cesium rubidium copper antimonide Cs4RbCuSb2 [R-3m, rhombohedral] by DFT-HSE06 → theoretical smallest direct gap 1.570 eV
LaTeSe2O [P4/nmm, tetragonal], (101) facet, t_film = 7.9 Å by DFT-PBEsol → theoretical smallest direct gap 0.180 eV
cesium palladium hydride Cs2PdH2 [Pnnm, orthorhombic], (001) facet, t_film = 8.1 Å by optB88-vdW → theoretical smallest direct gap 1.453 eV
Hg2SSe [I-42d, tetragonal], (110) facet, t_film = 8.5 Å by TASK → theoretical smallest direct gap 1.335 eV
lithium oxide Li2O [P42/mnm, tetragonal], (001) facet, t_film = 4.6 Å by evGW0@r2SCAN (remark: doubtful) → theoretical smallest direct gap 6.069 eV
Ge2ZrF8 [C2/m, monoclinic], ultrathin sheet, 1L by HISS → theoretical smallest direct gap 6.692 eV
ilmenite-type CaSnO3 by DFT-HSE06 → theoretical smallest direct gap 5.144 eV
AgHg2InS4 [Cm] by DFT-r2SCAN (remark: doubtful: the gap is so narrow that the bands may be crossed or inverted) → theoretical smallest direct gap 0.062 eV
CdHg2S3 [Cc], (010) surface, 12.4 Å film by DFT-HSE06 → theoretical smallest direct gap 1.529 eV
cadmium mercury zinc sulfide CdHg2ZnS4 [I-42m, tetragonal], (100) facet, t_film = 14.3 Å by DFT-HSE06 → theoretical smallest direct gap 1.649 eV
titanium palladium sulfide Ti2PdS6 [P-1, triclinic] by HSE06+D3 → theoretical smallest direct gap 1.322 eV
HfPt4S2Se8 [Cm, monoclinic], ultrathin sheet, 1L by HSEsol → theoretical smallest direct gap 1.576 eV
Cd3Zn2SeTe4 [Imm2, orthorhombic] by HISS → theoretical smallest direct gap 1.890 eV
RbK2H2F [I4/mmm], (110) surface, 11.2 Å film by MS0 → theoretical smallest direct gap 3.532 eV
Al6PAs5 [C2, monoclinic], (100) facet, t_film = 12.0 Å by TASK → theoretical smallest direct gap 1.944 eV
CaAg2SiSe4 [I222, orthorhombic], (100) facet, t_film = 10.6 Å by DFT-HSE06 (remark: doubtful: the cells may differ in a second way, such as a distortion that only some of them made, so their differences needn't come from the stated change) → theoretical smallest direct gap 1.314 eV
MgCd3STe3 [P3m1, trigonal], (11-20) facet, t_film = 4.5 Å by DFT-PBEsol → theoretical smallest direct gap 2.466 eV
Mg3BN3 [P63/m, hexagonal], (0001) facet, t_film = 4.5 Å by WC → theoretical smallest direct gap 2.119 eV
C2N2H5Cl [Cmc21], sheet, 1 layer by GW (G0W0@r2SCAN) (remark: doubtful) → theoretical smallest direct gap 9.941 eV
strontium titanium nitride SrTiN2 [P4/nmm, tetragonal], (100) facet, t_film = 13.5 Å by DFT-r2SCAN → theoretical smallest direct gap 1.515 eV; vs measured: bulk SrTiN2 (P4/nmm): band gap = 1.63 eV (polycrystal, optical absorption edge)
cadmium mercury selenide Cd4HgSe5 [I-4m2, tetragonal], (100) facet, t_film = 8.6 Å by DFT (LDA) → theoretical smallest direct gap 0.998 eV
Na5H4F [C2/m, monoclinic], (100) facet, t_film = 9.7 Å by DFT-HSE06 → theoretical smallest direct gap 3.382 eV
ZnInNO [Pmc21, orthorhombic] by r2SCAN+D4 → theoretical smallest direct gap 0.240 eV
Cu2HgGeSe2Te2 [Fmm2, orthorhombic] by DFT-HSE06 (remark: doubtful) → theoretical smallest direct gap 0.311 eV
tantalum selenide Ta2Se3 [P21/m, monoclinic], (110) facet, t_film = 11.9 Å by DFT-HSE06 → theoretical smallest direct gap 0.305 eV
Fr2PtH2 [I4/mmm], (100) surface, 8.8 Å film by DFT-PBEsol → theoretical smallest direct gap 0.810 eV
barium yttrium oxide Ba2Y2O5 [C2/m, monoclinic], (010) facet, t_film = 6.4 Å by DFT-r2SCAN → theoretical smallest direct gap 2.588 eV
barium strontium oxide BaSr2O3 [Immm, orthorhombic], (100) facet, t_film = 9.2 Å by DFT (LDA) → theoretical smallest direct gap 1.584 eV
In2Ga2P3As [Cm], (010) surface, 4.0 Å film by DFT-HSE06 → theoretical smallest direct gap 2.664 eV
rubidium gold copper telluride Rb2AuCuTe2 [C2/m, monoclinic], (010) facet, t_film = 8.1 Å by HISS+SOC → theoretical smallest direct gap 0.848 eV
Mg-Zr-Ir-In compound MgZrIrIn [F-43m, cubic] by DFT-PBEsol → theoretical smallest direct gap 1.292 eV
Hg3ZnTe4 [R3m], (11-20) surface, 11.3 Å film by DFT-r2SCAN → theoretical smallest direct gap 0.886 eV